Simulation summary

Cd3MnO4 (Pm-3m) (-1.5% uniaxial strain along [001]) was studied in PET-OMat-S (machine-learned potential), where its mean atomic volume equals 13 Å³/atom. TaNbIn2Se4 (P-6m2) was studied in DFT-PBEsol, where its mean atomic volume equals 23 Å³/atom. CdIn (Cmmm, No. 65) was studied in DFT-PBE, where its DOS at the Fermi level equals 0.433 states/eV per atom. BeZn3Hg3S7 (R3m, No. 160) was studied in PET-OMat-S (machine-learned potential), where its elastic stiffness c44 equals 23.37 GPa. Within DFT-PBE, La3Ni3Si7 (Amm2, No. 38) is found to have a formation enthalpy of -0.8 eV atom⁻¹. ordered AlP0.75As0.25 (R3m, No. 160) (-3% uniaxial strain along [1-100]) was studied in SevenNet-l3i5 (machine-learned potential), where its mean atomic volume equals 21 Å³/atom. B20 CoGe (P2_13, No. 198) (at 15 GPa) was studied in SevenNet-0 (machine-learned potential) (remark: without LO-TO splitting), where its highest phonon wavenumber at q = 0 (without LO–TO splitting) equals 295 cm^-1. Cu (Fm-3m, No. 225) was studied in DFT (LDA), where its mean atomic volume equals 11 Å³/atom. In experiments on Cu (Fm-3m), the volume is 11.81 Å³/atom (diffraction). BiRuO3 (P4mm, No. 99) was studied in DFT-PBEsol, where its density of states within about 0.4 eV of the Fermi energy equals 0.549 states/eV per atom. Mo2TiNbN4 (Pmmm, No. 47) (on the lattice of Hf2TiNbN4) was studied in LAK, where its density of states within about 0.2 eV of the Fermi energy equals 0.630 states/eV per atom. Si3As4 (P6_3/m, No. 176) was studied in DFT-PBE, where its formation enthalpy equals 0.2 eV atom⁻¹. Zr5SSe9 (P3m1) (on the lattice of Sn5SSe9) was studied in PBE+D3(BJ), where its mean nearest-neighbor separation equals 2.689 Å and its average Zr-site bond length (6 nearest neighbors) equals 2.694 Å. Within MACE-MPA-0+D3(BJ) (machine-learned potential), ScY2AlO6 (P-6m2) (on the lattice of ScIn2AlO6) is found to have a bulk elastic modulus of 205 GPa. Within PET-OMAD-S (machine-learned potential), ordered InP0.75As0.25 (R3m, No. 160) (+2% biaxial strain in the (0001) plane, other dimensions held) is found to have a strain energy per atom of 9.317 meV/atom and a mean in-plane stress σ_∥ (positive = tensile) of 2.731 GPa. In (R-3m, No. 166) was studied in DFT-PBE, where its mean atomic volume equals 28 Å³/atom. Measurements on In (I4/mmm) find a volume of 26.14 Å³/atom (diffraction). Within GFN1-xTB (tight binding), NiAs-type AlP (P6_3/mmc, No. 194) (at 2 GPa, started as NiAs type) is found to have a mean atomic volume of 17 Å³/atom. Within PET-OMat-S (machine-learned potential), Ga2Te3 (Cc, No. 9) is found to have a mean atomic volume of 33 Å³/atom. Pb4SnTe5 (I4/mmm, No. 139) was studied in PET-MAD-S 1.6 (machine-learned potential), where its modulus of rigidity (Hill average) equals 20.25 GPa, its E_Hill equals 51.72 GPa, its elastic stiffness c11 equals 65.42 GPa, its elastic stiffness c12 equals 45.10 GPa, its elastic stiffness c13 equals 5.38 GPa and its elastic stiffness c33 equals 105.1 GPa. Within DFT-PBE, L21 Co2CrSi is found to have a mean atomic volume of 11 Å³/atom. Within GFN1-xTB (tight binding), Ga3AlAs4 (Cm) is found to have a mean atomic volume of 23 Å³/atom. IrAl2 (Fm-3m, No. 225) was studied in MACE-MPA-0 (machine-learned potential), where its mean atomic volume equals 17 Å³/atom. Within HSE06@PBE, HfZrO4 (P-4m2) (+3.6% shear strain between [001] and [110]) is found to have a calculated minimum direct band gap of 6.420 eV. tetragonal YC2 was studied in PET-OMAD-S (machine-learned potential), where its mean atomic volume equals 13 Å³/atom. In experiments on it, the volume is 13.95 Å³/atom (diffraction). Within DFT-PBEsol, NbPtNi (Imm2, No. 44) (on the lattice of VPtNi) is found to have a density of states within about 0.2 eV of the Fermi energy of 0.595 states/eV per atom and an average Fermi velocity of 5.148 10⁵ m/s.